DFT results

Compound	Space group	Case	Method	Remark	Result	measured
cubic Na8O3Se	Pm-3m	-	DFT (PBEsol)	-	shear modulus (Hill average) 20.67 GPa; Young's modulus (Hill average) 52.54 GPa; highest zone-centre vibration of the computed cell 325.3 cm⁻¹; Poisson's ratio (Hill average) 0.271; longitudinal speed of sound in a polycrystal 5.090 km/s; transverse speed of sound in a polycrystal 2.854 km/s	-
monoclinic La2O6SrTi	C2/m	-	DFT (PBEsol)	-	mean electron effective mass 1.41 electron masses	-
monoclinic CdMg4O6Zn	C2/m	-	HSE06 hybrid DFT	-	formation energy -2.23 eV per atom	-
tetragonal CdO	I4/m	uniaxial strain ∥ [100]: +3.6%	HSE06 hybrid DFT	-	volume 19.4 Å³ per atom	unstrained CdO (Fm-3m): volume 12.94 Å³/atom (diffraction)
trigonal Mg2Sb2Sr	P-3m1	-	DFT (PBEsol)	-	volume 29.6 Å³ per atom	volume 29.96 Å³/atom (diffraction)
tetragonal BCo2Ga2La	P4/mmm	+1.12% [100]/[001] shear strain	r2SCAN meta-GGA	-	net magnetic moment 0.30 μB per atom	-
trigonal CSi	P3m1	uniaxial strain ∥ [11-20]: +1.5%	PBEsol+D3(BJ)	-	calculated band gap 1.69 eV	unstrained CSi (4H, P63mc): band gap 3.26 eV (300 K)
BSi2As	I-42d	-0.75% biaxial strain in the (001) plane	B3PW91	-	volume 16.1 Å³ per atom	-
cubic Au3Cr	Pm-3m	-	SevenNet-l3i5 (machine-learned potential)	without LO-TO splitting	highest zone-center phonon frequency 114 cm⁻¹	-
Nb2Rh4ZnHg	Cmmm	-	DFT-LDA	doubtful: it includes the strain energy of another functional's geometry	formation energy -0.39 eV per atom	-
Al5P3As2	Imm2	-	TPSSh	-	calculated band gap 2.03 eV	-
orthorhombic ordered Cd0.5Zn0.5Te	Pmc21	-	DFT (PBEsol)	-	volume 30.9 Å³ per atom	-
rhombohedral AlGaO3	R32	-	DFT (PBEsol)	-	formation energy -2.50 eV per atom	-
monoclinic BaLuP2Pd2	C2/m	-	HSE06 hybrid DFT	-	density of states within about 0.4 eV of the Fermi level 0.211 states/eV per atom	-
wolframite NiO4W	-	ε_biax = +1.5% in the (010) plane, all other strains zero	B1WC	not the ground state	largest spin moment on one atom 1.699 μB	unstrained NiO4W (P2/c): ordered moment 2.25 μB (single crystal, for Ni, single-crystal neutron diffraction)
hexagonal Al5C3N	P63mc	ε_biax = +3% in the (10-10) plane, all other strains zero	r2SCAN meta-GGA	-	mean distance to the nearest neighbour 1.955 Å; shortest distance from Al to its first shell of neighbours 1.877 Å; longest distance from Al to its first shell of neighbours 2.215 Å	-